rhombohedral Al3Ga2As5 (R3m, no. 160)
functional: DFT (PBEsol)
remark: without LO-TO splitting
top optical phonon: 377 cm⁻¹

tetragonal AlAu6Ta (P4/mmm, no. 123)
functional: DFT (r2SCAN)
lowest optical phonon at the zone centre (negative if imaginary): -46.05 cm⁻¹

In3Ga5As8 (P3m1)
functional: DFT (r2SCAN)
energy of formation: -0.39 eV per atom

V6PtAl (Pm-3)
functional: DFT (PBEsol)
lowest optical phonon at the zone centre (negative if imaginary): 147.8 cm⁻¹

rhombohedral CrV4 (R-3m, no. 166), shear strain of +2.25% between the [11-20] and [0001] directions
functional: DFT (r2SCAN)
density of states within about 0.2 eV of the Fermi level: 1.315 states/eV per atom
energy relative to the unstrained cell: 1.341 meV/atom
shear stress: 1.541 GPa

zinc aluminate spinel, -1.5% biaxial strain parallel to (001)
functional: DFT (r2SCAN)
density: 4.681 g/cm³
mean distance to the nearest neighbour: 1.901 Å
shortest distance from Al to its first shell of neighbours: 1.895 Å
longest distance from Al to its first shell of neighbours: 1.922 Å
strain normal to the (001) plane: 1.629 %
experiment: unstrained ZnAl2O4 (Fd-3m): density 4.58 g/cm³ (293 K)

rhombohedral AlGaNAs (R3m, no. 160)
functional: DFT (PBEsol)
remark: without LO-TO splitting
top optical phonon: 658 cm⁻¹

L12 FeNi3
functional: MACE-MPA-0 (machine-learned potential)
volume: 11.2 Å³ per atom
experiment: volume 11.14 Å³/atom (diffraction)

MgZnO2 (P3m1)
functional: RPA@r2SCAN
energy relative to the P-6m2 structure: -12.51 meV/atom

CaZnOS (P63mc), +1.5% uniaxial strain along [11-20]
functional: DFT (r2SCAN)
theoretical band gap: 3.33 eV
experiment: unstrained CaZnOS (P63mc): band gap 4.27 eV (powder, diffuse reflectance)

rhombohedral Zn2CdBeSe4 (R3m, no. 160)
functional: PBEsol+U
volume: 22.0 Å³ per atom

NbRhSn (F-43m)
functional: DFT (PBEsol)
theoretical smallest direct gap: 0.917 eV

AuCu5 (P-62m)
functional: hybrid DFT (HSE06)
volume: 13.0 Å³ per atom

InHgBi2P2 (Pm), on the lattice of InHgBi2As2
functional: DFT (r2SCAN)
density of states within about 0.2 eV of the Fermi level: 0.416 states/eV per atom

tetragonal AlMg2NaSe4 (I-42m, no. 121)
functional: PET-MAD-S 1.6 (machine-learned potential)
shear modulus (Hill average): 15.01 GPa
Young's modulus (Hill average): 40.25 GPa
elastic constant C11: 64.14 GPa
elastic constant C12: 32.88 GPa
elastic constant C13: 37.43 GPa
elastic constant C33: 43.44 GPa

tetragonal HgCdS2 (I-42d, no. 122)
functional: vdW-DF3-opt1
remark: doubtful: the gap is so narrow that the bands may be crossed or inverted
theoretical band gap: 0.12 eV

Ba2LaNbO6 (C2/m), +1% uniaxial strain along [100]
functional: PET-MAD-S 1.6 (machine-learned potential)
energy relative to the unstrained cell: 0.718 meV/atom
uniaxial stress, positive in tension: 1.423 GPa

tetragonal ZnCaSSe (P-4m2, no. 115)
functional: hybrid DFT (HSE06)
theoretical band gap: 2.75 eV

tetragonal ZnMoNbTi (P4mm, no. 99), uniaxially strained by -3% along [001], zero transverse strain
functional: hybrid DFT (HSE06)
lowest optical phonon at the zone centre (negative if imaginary): 148.4 cm⁻¹

tetragonal Ga3AgAs2Se2 (P-4m2, no. 115), under biaxial strain of +2.4% in the (110) plane, other dimensions fixed
functional: DFT (PBEsol)
energy relative to the unstrained cell: 11.22 meV/atom
mean in-plane stress, positive in tension: 3.021 GPa

Mg5STe4 (I-4m2)
functional: DFT (r2SCAN)
energy of formation: -1.15 eV per atom

cubic SnIrV (F-43m, no. 216)
functional: DFT (PBEsol)
remark: doubtful
static permittivity: 49.7

orthorhombic In2CuLiTe2Se2 (Fmm2, no. 42)
functional: DFT (PBEsol)
energy of formation: -0.49 eV per atom

tetragonal Ga2MgSiN4 (I-42m, no. 121)
functional: r2SCAN0
theoretical smallest direct gap: 5.407 eV

rhombohedral Al3In2P4As (R3m, no. 160)
functional: DFT (PBEsol)
lowest optical phonon at the zone centre (negative if imaginary): 39.74 cm⁻¹

rhombohedral tantalum diselenide (R-3m, no. 166), ε_[11-20] = -2.25%, uniaxial
functional: N12
density of states within about 0.2 eV of the Fermi level: 0.541 states/eV per atom
mean Fermi velocity: 5.040 10⁵ m/s

Ga5Sb3N6As2 (P3m1)
functional: MACE-MPA-0 (machine-learned potential)
remark: without LO-TO splitting
top optical phonon: 531 cm⁻¹

Nb2O3 (C2/c)
functional: SCAN+rVV10
density of states within about 0.2 eV of the Fermi level: 0.231 states/eV per atom

hexagonal ZnLiLa2Si2 (P-6m2, no. 187)
functional: DFT (r2SCAN)
volume: 22.7 Å³ per atom

hexagonal AlCu2La (P6_3/mmc, no. 194)
functional: DFT (PBEsol)
density of states within about 0.2 eV of the Fermi level: 0.869 states/eV per atom
shear modulus (Hill average): 23.46 GPa
Young's modulus (Hill average): 63.98 GPa
elastic constant C11: 152.8 GPa
elastic constant C12: 59.71 GPa
elastic constant C13: 55.43 GPa

rhombohedral Ni3Zn2Si (R-3m, no. 166)
functional: hybrid DFT (HSE06)
bulk modulus: 158 GPa

tetragonal SnMg2SiN4 (I-42m, no. 121), external pressure of 4 GPa
functional: DFT (r2SCAN)
static permittivity: 8.7